At the HSE06@PBE level, GeSi4Sn (Imm2) shows a theoretical Eg of 0.92 eV.
According to rev-vdW-DF2, a free-standing 2D crystal of orthorhombic GeS (Pnma) (4 layers) (remark: doubtful) has a CBM effective mass of 1.65 m₀.
According to LDA, P_{Ge} in ordered Ge0.25Si0.75 (C2/m) (12.5% P) has a lattice parameter a of 12.76 Å, a lattice parameter b of 3.851 Å, a c lattice constant of 6.651 Å, an average distance from the impurity site to the 4 nearest atoms of 2.342 Å and a volume change per atom of -1.069 %.
At the WC level, H_{C} in C3N6Na5 (Im-3m) (1 in 6) shows a ΔE_sub of 6.12 eV.
According to r²SCAN, the (11-20) surface of hcp Y (P63/mmc) (9.0 Å film) has a density of electronic states g(E) within roughly 0.2 eV on either side of the Fermi level of 1.869 states/eV per atom.
According to PBE+D3(BJ), MoSTe7W3 (Pm) has an enthalpy of formation of -0.18 eV per atom.
According to LAK, neutral Sn_{Si} (next to 2 C) in CGe3Si3Sn (Pmm2) (32-atom cell, from the pure elements) (remark: doubtful: it includes the strain energy of another functional's geometry) has a defect formation enthalpy ΔHf of 0.19 eV.
At the GFN1-xTB (tight binding) level, ordered Al0.75Ga0.25P (P-43m) shows a longitudinal sound speed in the polycrystalline material of 6.533 km/s, a transverse elastic wave velocity in the polycrystal of 3.724 km/s and a Debye temperature from elastic wave velocities of 442.0 K.
According to SevenNet-0 (machine-learned potential), Cu_{Ag} in AgCrSe2 (R3m) (1 in 7) has a ΔE_sub of 0.11 eV.
According to HSE, ordered BaTe0.5Se0.5 (P4/mmm) (remark: doubtful: it includes the strain energy of another functional's geometry) has an energy relative to the composition-weighted average of BaTe and BaSe in their Fm-3m forms of 35.51 meV atom⁻¹.
At the MEAM (force field) level, the (0001) surface of CoCu2 (P-3m1) (6.3 Å film) shows a surface energy of 1.24 J/m2.
At the r²SCAN+rVV10 level, the (11-20) surface of Y2C electride (R-3m) (8.9 Å film) shows an electron work function of 2.90 eV. In experiments on Y2C (R-3m), the work function is 2.9 eV (polycrystal, photoelectron spectroscopy).